Q: What does MACE-MPA-0 (machine-learned potential) give for TaNbRu5Pt (space group Pmm2, orthorhombic) ((001) biaxial strain, ε = -3%)?
A: The mean atomic volume is 15 Å^3/atom.

Task: estimate the PET-OMat-S (machine-learned potential) result for V2Se5 (space group Cmmm, orthorhombic).
Answer: mean atomic volume 26 Å^3/atom

Q: What does GGA-PBEsol give for GeSiC2 (space group P3m1, trigonal)?
A: The mean atomic volume is 11 Å^3/atom.

Q: What does GGA-PBEsol give for alpha-Sr2VO4?
A: The mean atomic volume is 13 Å^3/atom.
When Sr2VO4 (I4/mmm) is measured, the volume is 13.22 Å³/atom (diffraction).

Task: estimate the GGA-PBEsol result for CuInC2O6 (space group R-3, rhombohedral) (external pressure of 1.5 GPa).
Answer: mean atomic volume 10 Å^3/atom

Task: estimate the GGA-PBEsol result for CdMgSSe (space group P3m1, trigonal) ((0001) biaxial strain, ε = -0.75%).
Answer: mean atomic volume 25 Å^3/atom

Q: What does CHGNet 0.3.0 (machine-learned potential) give for SnS (space group Pnma) (remark: doubtful: it relaxed to a cell whose proportions differ from the given one's by over 8%)?
A: The mean atomic volume is 26 Å^3/atom.
Experiment gives it a volume of 24.19 Å³/atom (diffraction).

Q: What does GGA-PBE give for Ta3V7Ge6 (space group P-62m, hexagonal) ((10-10) biaxial strain, ε = +3%)?
A: The mean atomic volume is 16 Å^3/atom.

Q: What does vdW-DF give for Fe2Pt (space group R32)?
A: The mean atomic volume is 14 Å^3/atom.

Q: What does LDA give for rock-salt MgO?
A: The mean atomic volume is 9 Å^3/atom.
In experiments on it, the volume is 9.35 Å³/atom (300 K, diffraction).

Task: estimate the PBE+U result for GdInOSe2 (space group P4/nmm, tetragonal).
Answer: mean atomic volume 22 Å^3/atom

Task: estimate the RPBE result for TaRuCu2 (space group P4/mmm, tetragonal).
Answer: mean atomic volume 14 Å^3/atom